We ran PBEsol on MgY2Ni4Si3 in P-4m2 (ε_biax = +0.5% in the (110) plane) and found that its average DOS within approximately ±0.2 eV of the Fermi level is 0.663 states/eV per atom, its strain energy is 0.454 meV/atom and its direction-averaged in-plane stress σ_ip (positive for tension) is 0.982 GPa.
When TlSe-type In0.5Ga0.5Se in I4/mcm is calculated with BEEF-vdW, the formation energy is -0.5 eV/atom.
We ran r2SCAN on YAgSn2S4 in P2/m and found that its calculated E_gap is 0.8 eV.
We ran HSE06 on LaYFe2CSi2 in Cm (uniaxial [010] strain of -1.2%) and found that its average volume per atom is 16 Å³/atom.
We ran PET-OMat-S (machine-learned potential) on Ru2Ni2Ge3Si in Pm and found that its Hill-averaged shear modulus G_H is 62.09 GPa, its E_Hill is 164.0 GPa, its ν_VRH is 0.321, its polycrystalline longitudinal sound velocity is 5.320 km s⁻¹, its polycrystalline transverse sound velocity is 2.732 km s⁻¹ and its elastic Debye temperature θ_D is 377.0 K.
When Y3In3Se2S4 in P1 is calculated with SOGGA, the formation energy is -1.3 eV/atom.
When Nb2V2Cr6CoNi in P2/m is calculated with HSE06, the calculated E_gap is 0.0 eV.
When NiGeO3 in R-3 (R-3 chemical order, 62% hetero-pairs) is calculated with PBEsol (remark: not the ground state), the compression modulus is 192 GPa.
When CrTiBr5 in Immm is calculated with r2SCAN, the average volume per atom is 30 Å³/atom.
When Cl in Cmce (at 3 GPa) is calculated with TASK (remark: doubtful), the electron effective mass is 5.84 m0.
We ran WC on fcc Ag and found that its calculated E_gap is 0.0 eV. When Ag (Fm-3m) is measured, the band gap is 0 eV (a metal, no gap).
We ran HSE06+D3 on C6H3I3 in P212121 (at 1.5 GPa) and found that its average volume per atom is 17 Å³/atom. Experimentally, C6H3I3 (P212121) at ambient pressure has a volume of 18.62 Å³/atom (161 K, diffraction).
We ran LDA on Cu2CdSnTe4 in Aem2 and found that its average DOS within approximately ±0.4 eV of the Fermi level is 0.335 states/eV per atom.
When KTlZn2As2 in P-3m1 (on the lattice of KTlZn2P2) is calculated with SCAN, the electron effective mass is 0.31 m0.
We ran PBEsol on Ga4As3Bi in P-43m and found that its formation energy is -0.2 eV/atom.
When Pt2Cu2Zn in R-3m is calculated with HISS, the calculated E_gap is 0.0 eV.
We ran r2SCAN on W2CrSe4Te2 in P3m1 (remark: doubtful: it includes the strain energy of another functional's geometry) and found that its formation energy is -0.4 eV/atom.
When TaPt3 in Pm-3m (+2% (110) biaxial strain, out-of-plane dimension fixed) is calculated with HSE06, the average DOS within approximately ±0.2 eV of the Fermi level is 0.941 states/eV per atom and the avg. Fermi velocity v_F is 3.371 10⁵ m/s.
When Pu2O3 in P-3m1 (+3.6% uniaxial strain along [11-20]) is calculated with SOGGA11 (remark: doubtful), the average DOS within approximately ±0.2 eV of the Fermi level is 1.800 states/eV per atom and the spin polarization near the Fermi level is 100 %.
We ran PBEsol on Ca2Rh in Pnma and found that its compression modulus is 48 GPa.
We ran WC on CoNiSi2 in P21 (cell parameters taken from CoPtSi2) and found that its average DOS within approximately ±0.2 eV of the Fermi level is 0.503 states/eV per atom.
We ran r2SCAN on InAl4AsPSb3 in P1 (P1 chemical order, 80% hetero-pairs) and found that its average volume per atom is 27 Å³/atom.
When CoGaAl2 in Cmcm (ε_biax = -3% in the (010) plane) is calculated with PBEsol, the calculated E_gap is 0.0 eV.
We ran r2SCAN+D3(BJ) on ordered GaAs0.4Sb0.6 in R3m (+1.5% (0001) biaxial strain, out-of-plane dimension fixed) and found that its calculated E_gap is 0.0 eV.
When TaVSSe3 in P3m1 is calculated with r2SCAN+rVV10 (remark: doubtful), the average volume per atom is 21 Å³/atom.
When In4Al3NAs6 in R3m is calculated with PBEsol, the average volume per atom is 24 Å³/atom.
When Cu2HgSnSTe3 in Cm (uniaxial [010] strain of +1%) is calculated with PBEsol, the average DOS within approximately ±0.2 eV of the Fermi level is 0.081 states/eV per atom, the strain energy is 0.437 meV/atom and the stress along the uniaxial loading direction (positive for tension) is 0.587 GPa.
When Ti2MoN3 in Immm (at a pressure of 3 GPa) is calculated with r2SCAN, the distance from N to its farthest first-shell neighbor is 2.195 Å and the relative change in volume ΔV/V_0 is -0.939 %.
When Hf2TiNi4Ge4 in Immm (uniaxial [010] strain of -0.8%) is calculated with r2SCAN+rVV10, the calculated E_gap is 0.0 eV.
We ran r2SCAN on Sc3Ni2Ag in P4/mmm (ε_biax = -2.4% in the (100) plane) (remark: doubtful) and found that its strain energy is 8.675 meV/atom.
We ran r2SCAN on zinc-blende CdO and found that its Hill-averaged shear modulus G_H is 15.74 GPa, its E_Hill is 45.04 GPa, its energy relative to wurtzite is 14.47 meV/atom and its ν_VRH is 0.430.
When AuIn2AsS2 in I-4m2 is calculated with HSE06 (remark: doubtful: it includes the strain energy of another functional's geometry), the formation energy is -0.3 eV/atom.